Simulation summary

Within r2SCAN+rVV10, As2Sn2Te5 [P3m1] (ordered P3m1 structure with 21% unlike-atom pairs) is found to have a density of 6.356 g/cm³, a mean distance to the nearest neighbour of 2.952 Å, a lattice constant a of 4.231 Å and a lattice constant c of 34.56 Å.
Within LDA+U, MnGeO2 [Cmc21] (+2% biaxial strain in the (010) plane, other dimensions held) is found to have a net moment of 0.0 μB per atom.
Within N12, ZnInPSe [R3m] is found to have a lowest optical phonon at the zone centre (negative if imaginary) of 61.04 cm⁻¹.
CdGa4P4S [R3m] (under biaxial strain of -0.75% in the (10-10) plane) was studied in HSE06, where its volume equals 21 Å³ per atom.
Within r2SCAN, WCo4NiSi9 [R3m] (-1.2% uniaxial strain along [1-100]) is found to have a volume of 13 Å³ per atom.
Within r2SCAN+rVV10, Cl4GeLi2 [I4/mmm] is found to have a density of 2.206 g/cm³, a mean distance to the nearest neighbour of 2.365 Å, a lattice constant a of 5.137 Å, a lattice constant c of 13.03 Å and a mean distance from the Cl site to its 2 nearest neighbours of 2.478 Å.
CrVO4-type GaPO4 [Cmcm] was studied in SCAN (remark: doubtful: it includes the strain energy of another functional's geometry), where its energy of formation equals -2.3 eV per atom. Measurements on GaPO4 (trigonal, P3121) find a formation enthalpy of -1413 kJ/mol, or -2.441 eV/atom.
AgAuTi2 [Pmm2] was studied in MACE-MPA-0 (machine-learned potential), where its shear modulus (Hill average) equals 34.36 GPa, its Young's modulus (Hill average) equals 94.20 GPa, its energy relative to the Pmma structure equals 104.0 meV/atom, its Poisson's ratio (Hill average) equals 0.371, its longitudinal speed of sound in a polycrystal equals 4.143 km/s and its transverse speed of sound in a polycrystal equals 1.878 km/s.
Within rev-vdW-DF2, Ge5Mg2O8Zn [P4mm] is found to have a volume of 14 Å³ per atom.
MgNiO6Sn2 [R3] (ferromagnetic (10-11) planes stacked antiferromagnetically) was studied in r2SCAN, where its net moment equals 0.0 μB per atom.
Within optB88-vdW, C4HfMoTi2 [C2/m] (remark: doubtful: it includes the strain energy of another functional's geometry) is found to have an energy of formation of -0.8 eV per atom.
Bi2CN2O2 [P-3m1] was studied in G0W0+BSE, where its median energy of the optical transitions equals 5.159 eV.
BaCoO6Ta [P312] (FM configuration) was studied in PBEsol, where its net moment equals 0.2 μB per atom.
Within PBEsol, C4MoZr3 [I4/mmm] is found to have a bulk modulus of 263 GPa.
Within PBEsol, Mg3RuPd2Sn3 [P-62m] (remark: without LO-TO splitting) is found to have a top optical phonon of 256 cm⁻¹.
IrO2 (iridium(IV) oxide) [R-3m] was studied in r2SCAN+D3(BJ) (remark: doubtful: the average over energy may be far from the value at the Fermi level itself, and can even change the other way), where its density of states within about 0.2 eV of the Fermi level equals 0.846 states/eV per atom.
Ca2GeSnZn2 [P-6m2] was studied in HSE06, where its elastic constant C33 equals 55.54 GPa, its elastic constant C44 equals 33.36 GPa, its Poisson's ratio (Hill average) equals 0.187, its longitudinal speed of sound in a polycrystal equals 4.583 km/s, its transverse speed of sound in a polycrystal equals 2.844 km/s and its elastic Debye temperature equals 324.4 K.
CoMo2Ru [P4/mmm] was studied in r2SCAN, where its energy of formation equals 0.1 eV per atom.
Bi4Sc5Se [I4/mmm] was studied in PBEsol, where its calculated band gap equals 0.0 eV.
Within PBEsol, CsKCu2C4 [P4/mmm] (+1.5% biaxial strain in the (001) plane, other dimensions held) is found to have an energy relative to the unstrained cell of 1.141 meV/atom and a mean in-plane stress, positive in tension of 0.568 GPa.
fergusonite gadolinium orthoniobate was studied in HSE06, where its calculated band gap equals 5.1 eV. Experimentally, GdNbO4 (C2/c) has a band gap of 4.93 eV (monoclinic fergusonite, powder, UV-vis diffuse reflectance).
Within rVV10, C6H8Cl2N2Ni [P2/c] is found to have a mean electron mass of 2.07 electron masses.
CoFe3Ni2 [C2/m] was studied in PBEsol, where its density equals 8.839 g/cm³, its mean distance to the nearest neighbour equals 2.464 Å, its lattice constant a equals 7.770 Å, its lattice constant b equals 3.531 Å, its lattice constant c equals 4.940 Å and its β of the conventional cell equals 107.6 °.
Within vdW-DF-C09, HfZrVS6 [P312] is found to have a volume of 20 Å³ per atom.
Within r2SCAN+D3(BJ), PtTa2S4Se2 [C2/m] (at 6 GPa) is found to have a lattice constant a of 11.38 Å, a lattice constant b of 3.244 Å, a lattice constant c of 9.639 Å, a density of 8.527 g/cm³, a mean distance to the nearest neighbour of 2.403 Å and a shortest distance from Ta to its first shell of neighbours of 2.453 Å.
GaSbO4 (gallium antimonate) [C2/m] was studied in PBEsol, where its energy of formation equals -1.6 eV per atom.
CdO8S2Sr [R-3] (lattice fixed to that of SrMgS2O8) was studied in HSE06, where its mean electron mass equals 0.58 electron masses.
HfPo [P6_3/mmc] was studied in WC, where its energy of formation equals 0.0 eV per atom.
Mo4NiTi5 [P4/mmm] was studied in MACE-MPA-0 (machine-learned potential), where its bulk modulus equals 130 GPa.
Within B1WC, S4Se2Sn2Ti [C2/m] is found to have a calculated smallest direct gap of 1.107 eV.
Within HSE06, Br6CaCs2Pb [Fm-3m] is found to have a calculated band gap of 4.7 eV.
LaPSbY [R3m] was studied in r2SCAN, where its volume equals 29 Å³ per atom.